DFT results

Crystal, Symmetry, Functional, Bulk modulus B0 [GPa], observed
spinel In2CdS4, -, PET-OMat-S (machine-learned potential), 63, "bulk modulus 78 GPa (powder, high-pressure X-ray diffraction)"
orthorhombic magnesium zirconium oxide (MgZr2O5), Cmcm, rigid-ion Morse (force field), 162, -
trigonal MnFePtCo9 intermetallic, P3m1, MACE-MPA-0 (machine-learned potential), 167, -
rock salt BiY, -, PBEsol, 63, -